First-principles data

We ran SevenNet-l3i5 (machine-learned potential) on Ru2W2CN (I-4m2) and found that its heat of formation is 0.25 eV atom⁻¹. When HfTiGe2O8 (Cmmm, #65) is calculated with r2SCAN0, the theoretical band gap E_g is 4.22 eV. When BaCaAuAg (Amm2, #38) is calculated with GGA-PBEsol, the theoretical band gap E_g is 0.00 eV. We ran rVV10 on NbSe2H (R3m, #160) and found that its theoretical band gap E_g is 1.23 eV. When D022 NbPd3 (I4/mmm, #139) ([110]–[001] shear strain: +1.8%) is calculated with r²SCAN, the average distance from each atom to its closest neighbor is 2.756 Å, the shortest Pd–neighbor distance in the first coordination shell is 2.755 Å and the maximum distance from Pd to its first-shell neighbors is 2.817 Å. When LaTaO4 (Cmc21) (+1.5% biaxial strain in the (100) plane) is calculated with GGA-PBEsol, the average volume per atom is 13.8 Å³ per atom. As measured, unstrained LaTaO4 (Cmc21) has a volume of 13.72 Å³/atom (diffraction). When CaGa4 (I4/mmm, #139) (in the unit cell of BaGa4) is calculated with LDA, the DOS near E_F (about ±0.2 eV) is 0.284 states/eV per atom. When Sc2ZnAl (P4/mmm, #123) is calculated with LDA, the theoretical band gap E_g is 0.00 eV. We ran r²SCAN on Nb2SO3 (Pm, #6) (remark: doubtful: it includes the strain energy of another functional's geometry) and found that its heat of formation is -2.11 eV atom⁻¹. When Sc2Pt4ZnCd (Cmmm, #65) is calculated with rSCAN, the DOS near E_F (about ±0.4 eV) is 0.320 states/eV per atom. When Cd2ZnO3 (Cc, #9) is calculated with r2SCAN+D4, the average volume per atom is 14.5 Å³ per atom. We ran r²SCAN on Ba2LaTaO6 (C2/m, #12) (-3% isotropic strain within the (001) plane) and found that its maximum distance from O to its first-shell neighbors is 2.000 Å and its strain perpendicular to the (001) plane is 3.145 %.